Computed values

At the r2SCAN level, InGaCdO<sub>4</sub> (space group #74) shows an E<sub>f</sub> of -1.8 eV atom⁻¹. According to vdW-DF3-opt2, ScAsO4 (space group Cmmm) has a V/N of 11 Å³ per atom. At the PBEsol level, Ag2GeS3TeZn (space group Cm) shows a V/N of 23 Å³ per atom. At the rVV10 level, SnZnSe<sub>2</sub> (space group #186) (on the lattice of SnZnS2) (remark: without LO-TO splitting) shows a highest-frequency Γ mode without LO–TO splitting of 262 cm^-1. According to HSE06, Ir<sub>5</sub>Pt<sub>3</sub> (space group #123) (at 7.5 GPa) (remark: without LO-TO splitting) has a highest-frequency Γ mode without LO–TO splitting of 215 cm^-1. At the PBEsol level, Cs2Rb2AuBr3 (space group Cmmm) shows a bulk modulus B<sub>0</sub> of 12 GPa. At the SevenNet-l3i5 (machine-learned potential) level, Zr<sub>3</sub>ON (space group #148) shows a V/N of 14 Å³ per atom. At the r2SCAN level, Li<sub>2</sub>YO<sub>6</sub>I (space group #148) (at 12 GPa) shows a V/N of 11 Å³ per atom. At the SOGGA level, Ir<sub>2</sub>AuZn<sub>3</sub> (space group #65) shows an E<sub>f</sub> of -0.2 eV atom⁻¹. According to DSH, C<sub>6</sub>Br<sub>4</sub>O<sub>6</sub>Ru<sub>2</sub> (space group #12) (at 2 GPa) has a theoretical band gap of 5.0 eV. According to PBEsol+SOC, FeCN2 (space group R-3m) has an average DOS within approximately ±0.4 eV of the Fermi level of 0.501 states/eV per atom, a max. atomic spin moment m<sub>s</sub> of 3.324 Bohr magnetons and a maximum absolute local orbital moment of 0.063 Bohr magnetons. According to r2SCAN, RhPtCu<sub>4</sub> (space group #123) has an E<sub>f</sub> of 0.0 eV atom⁻¹. At the PBEsol level, zircon-type ScVO4 (space group I41/amd) shows a V/N of 12 Å³ per atom. Experimentally, it has a volume of 11.79 Å³/atom (296 K, diffraction). According to r2SCAN, TiIrRhIn (space group #119) (-0.5% biaxial strain in the (001) plane) has a V/N of 16 Å³ per atom. At the PBEsol level, YCuSSe (space group #35) shows a V/N of 21 Å³ per atom. According to TASK, MgSc<sub>2</sub>SnN<sub>4</sub> (space group #121) has an average electron effective mass of 0.40 m₀.